Compound	Space group	System	experimental value	Theory	Result
brownmillerite-type Ca₂Al₂O₅	-	-	-	r2SCAN meta-GGA	electronic permittivity 3.21; lowest optical vibration 161 cm⁻¹; highest vibration at Γ, with the longitudinal shift 900 cm⁻¹; polar coupling factor 1/ε∞ − 1/ε0 0.225
NiTe₂O₅	Pnma	double counting: following, kelvin: 600	-	r2SCAN+DMFT at 600 K, paramagnetic	paramagnet's gap by DMFT 4.2 eV; paramagnet's largest lasting local moment along one axis by DMFT 1.88 μB; largest instantaneous local moment along one axis by DMFT 1.92 μB
MgAl₂Nb₄O₁₀	Pnnm	(100) facet	-	r2SCAN meta-GGA	surface energy 1.85 J/m2
RhSi₂	Fm-3m	(111) facet	-	r2SCAN meta-GGA	surface energy 1.14 J/m2
Mn₃Al₂Si₄	Cmcm	-	-	r2SCAN meta-GGA	density 4.74 g/cm³; energy above competing phases 27 meV/atom; cohesive energy 4.21 eV/atom; states at Fermi level 0.24 per eV per atom
YTc₂	Fd-3m	-	-	r2SCAN meta-GGA	density 8.58 g/cm³; energy above competing phases 31 meV/atom; cohesive energy 5.69 eV/atom; states at Fermi level 1.13 per eV per atom
MgBe3Te4	Pmc21	-	-	r2SCAN+rVV10	volume 25.0 Å³/atom
Li₆SnGe	P4/mmm	spin-orbit: if heavy	-	Eliashberg theory (on r2SCAN's linear response, with PBEsol's spin-orbit correction)	coherence length without defects in r2SCAN, with any correction for spin-orbit coupling 782 nm; product of λ and the phonons' mean square energy in r2SCAN, with any correction for spin-orbit coupling 323 meV²
MgRhIn	P-62m	(30-32) facet	-	r2SCAN meta-GGA	surface energy 1.06 J/m2
TlSbSe₂	P2₁/c	-	TlSbSe2 (monoclinic, P21): band gap 0.82 eV (single crystal)	HSE06 hybrid DFT	calculated band gap 1.27 eV
ZnSc₃N₂	P6₃/mmc	-	-	r2SCAN, from the optical spectrum	plasma energy of the free electrons 3.12 eV
CsTlIn₂Te₄	C2/c	-	-	r2SCAN+rVV10	bulk modulus 16 GPa
SnO	P31c	-	SnO (P4/nmm): formation enthalpy -285.8 kJ/mol (298 K, Barin thermochemical tables)	r2SCAN+rVV10	formation energy -1.32 eV/atom
PdPtS₂	Pmmm	-	-	r2SCAN meta-GGA	calculated band gap 0.20 eV
Ba₃LaZr₂Ti₂N₈	Cm	-	-	r2SCAN meta-GGA	formation energy -1.52 eV/atom
SnSi₄N₆	P2₁/m	-	-	r2SCAN meta-GGA	net magnetic moment 0.00 μB/atom